Simulation summary

1. CaCu5-type ThNi<sub>5</sub>, (20-21) face: r2SCAN meta-GGA surface formation energy 2.1 J m-2
2. Ti<sub>4</sub>Sn<sub>2</sub>O<sub>9</sub> (titanium tin oxide) (space group C2): r2SCAN meta-GGA formation energy per atom -2.7 eV atom⁻¹
3. Ni<sub>20</sub>As<sub>17</sub>Te<sub>8</sub> (space group P-3m1), (0001) face, no spin: r2SCAN meta-GGA electron work function 4.4 eV
4. Ni<sub>3</sub>GeBi (space group P-6m2), (0001) face: RPBE (remark: relaxed again to a volume 8% larger than its try's) energy of hydrogen adsorption with the revised Perdew–Burke–Ernzerhof (RPBE) functional 0.12 eV
5. BaAu2Sb2 (space group P21/m): r²SCAN+rVV10 ρ<sub>calc</sub> 9.80 g cm⁻³, E<sub>compound</sub> − E<sub>competing</sub> phases -15 meV per atom, E<sub>coh</sub> per atom 3.76 eV atom⁻¹, DOS(E<sub>F</sub>) 0.37 per eV per atom
6. Zr<sub>5</sub>Al<sub>13</sub>Ge<sub>2</sub> (zirconium aluminum germanide) (space group Immm), (512) face: r2SCAN meta-GGA electron work function 4.1 eV
7. Pt<sub>2</sub>SnO<sub>6</sub> (platinum tin oxide) (space group P-31m), (0001) face: r²SCAN+rVV10 valence band maximum below the vacuum level 7.6 eV
8. K<sub>2</sub>Sn<sub>2</sub>O<sub>3</sub> (potassium tin oxide) (space group Pnma): r2SCAN meta-GGA magnetic moment per atom 0.0 μB per atom
9. Zr<sub>2</sub>InN MAX phase: r2SCAN meta-GGA computed bandgap 0.0 eV
10. Ni<sub>3</sub>Zr<sub>8</sub>IrN<sub>8</sub>Se<sub>8</sub> (space group R-3m), (0001) face: r2SCAN meta-GGA surface formation energy 0.9 J m-2
11. tungsten(VI) oxide (WO<sub>3</sub>) (space group Imm2): r2SCAN meta-GGA magnetic moment per atom 0.0 μB per atom
12. Pd2PtCu4 (space group P-1): r2SCAN meta-GGA shear modulus of elasticity 52 GPa, E-modulus 142 GPa
13. PrRhTe (space group F-43m), (110) surface: r²SCAN+rVV10 (remark: 4f levels left out) valence band maximum below the vacuum level 3.4 eV
14. Pd<sub>5</sub>Au<sub>4</sub>Sn intermetallic (space group Cmmm), (131) face: r2SCAN meta-GGA electron work function 4.9 eV
15. Al4Cr5Se12 (space group P2/m): r²SCAN+rVV10 computed bandgap 0.0 eV
16. HgCdIn4Se8 (space group F-43m): QSGW with the vertex vertex-corrected QSGW band gap 0.82 eV, minimum vertical gap E<sub>g</sub>,dir at the vertex-corrected QSGW level 1.04 eV
17. Ga3BAs4 (space group I-42m): HSE06 hybrid DFT computed minimum direct energy gap 1.64 eV, computed band-gap energy (incl. SOC) 1.48 eV
18. tellurite (tellurium dioxide), (001) face: HSE06, as a correction to r²SCAN+rVV10 HSE06 ionization potential 6.34 eV, electron affinity χ calculated with HSE06 3.00 eV
19. Ga<sub>4</sub>Sb<sub>2</sub>O<sub>9</sub> (space group Pbam): r2SCAN meta-GGA optical dielectric constant calculated with r2SCAN 4.10
20. Ba<sub>2</sub>Sr<sub>3</sub>CaSi<sub>2</sub>O<sub>10</sub> (space group Cmcm): HSE06 hybrid DFT atomic volume 15 A^3/atom
21. AgAsO<sub>3</sub> (space group Fd-3m): r2SCAN meta-GGA shear modulus of elasticity 87 GPa, E-modulus 224 GPa
22. V<sub>4</sub>MoC<sub>4</sub> (vanadium molybdenum carbide) (space group P2<sub>1</sub>/c): r2SCAN meta-GGA bulk modulus 240 GPa
23. Hf<sub>5</sub>TaC<sub>4</sub> (hafnium tantalum carbide) (space group C2/m), (100) face: r2SCAN meta-GGA surface formation energy 1.7 J m-2
24. Ca<sub>2</sub>HfTiO<sub>6</sub> (calcium hafnium titanium oxide) (space group R3): DD-r²SCANH with spin-orbit coupling computed bandgap 5.7 eV
25. lanthanum chloromolybdate (LaMoO<sub>4</sub>Cl) (space group Pc): HSE06 hybrid DFT computed minimum direct energy gap 4.14 eV
26. RhPt<sub>2</sub> intermetallic (space group P-3m1): r²SCAN+rVV10 (remark: the magnetic order is undecided) largest atomic magnetic moment 1.01 Bohr magnetons, net magnetization 0.00 T, magnitude of the spin polarization at the Fermi level 0.00 %, energy change from FM to the most stable non-FM ordering -3 meV per magnetic atom
27. Sc(SH)S (space group R3m): HSE06 hybrid DFT computed bandgap 2.9 eV
28. LiB<sub>26</sub>N<sub>26</sub> (space group P-3): HSE06 hybrid DFT computed bandgap 1.5 eV
29. tetragonal PbVO<sub>3</sub>: r2SCAN meta-GGA atomic volume 14 A^3/atom; vs experiment: volume = 13.45 Å³/atom (90 K, diffraction)
30. TiWReAu (space group P4/nmm): r2SCAN meta-GGA shear modulus of elasticity 93 GPa, E-modulus 248 GPa
31. MnCo<sub>4</sub>Sn intermetallic (space group F-43m): r2SCAN meta-GGA magnetic moment per atom 1.9 μB per atom
32. Ti<sub>11</sub>IrO<sub>24</sub> (titanium iridium oxide) (space group C2): r²SCAN+U largest atomic magnetic moment 0.44 Bohr magnetons, net magnetization 0.00 T, energy change from FM to the most stable non-FM ordering -10 meV per magnetic atom